DFT results

α-ThSi2-type LaSi2 (I41/amd) was studied in revTPSS, where its a-axis length equals 4.282 Å and its unit-cell parameter c equals 13.859 Å. In experiments on it, a = 4.31 Å.
Within optB86b-vdW, zincblende boron monoarsenide is found to have an a-axis length of 4.794 Å. In the lab, it shows a = 4.777 Å (zinc blende, single crystal, 300 K, single-crystal XRD).
MoBr3 (Pmmn) was studied in BLYP (remark: it relaxed far from the starting structure), where its a-axis length equals 6.273 Å, its unit cell dimension b equals 21.811 Å and its unit-cell parameter c equals 12.548 Å. Measurements on it find a = 6.077, b = 11.442, c = 6.605 Å (298 K, diffraction, on the paper's own axes).
half-Heusler hafnium nickel stannide was studied in revPBE+D3, where its a-axis length equals 6.044 Å. When HfNiSn (F-43m) is measured, a = 6.076 Å (laboratory powder XRD).